Computed values

| Formula | Space group | Case | Functional | Remark | Result | experiment |
|---|---|---|---|---|---|---|
| half-Heusler LiZnAs | F-43m | -3% biaxial strain in the (001) plane, other dimensions held | PBEsol | - | mean distance to the closest neighbouring atom 2.496 Å; smallest first-neighbour distance of arsenic 2.496 Å; longest As bond length in the first coordination shell 2.496 Å | - |
| zinc-blende GaAs | F-43m | - | PBEsol | - | volume per atom 22.7 Å³/atom | volume = 22.59 Å³/atom (diffraction) |
| WAlC2 | P-6m2 | - | PBEsol | - | bulk modulus B 248 GPa | - |
| ordered In0.5Al0.5Sb | P-4m2 | - | r2SCAN | - | computed direct band gap 0.929 eV | - |
| SiSn | P3m1 | - | PET-OMAD-S (machine-learned potential) | without LO-TO splitting | maximum zone-center phonon frequency (no LO-TO splitting) 435 cm-1 | - |
| body-centered cubic V | - | (110)-plane biaxial strain: +1.5% | MACE-MPA-0 (machine-learned potential) | - | volume per atom 13.3 Å³/atom | unstrained V (Im-3m): volume = 13.86 Å³/atom (diffraction) |
| AlB2-type HfB2 | P6/mmm | shear strain of +3% between the [1-100] and [11-20] directions | r2SCAN | - | computed bandgap energy 0.00 eV | unstrained HfB2 (P6/mmm): band gap = 0 eV (a metal, no gap) |
| B2 CuY | - | - | PBEsol | - | volume per atom 20.1 Å³/atom | - |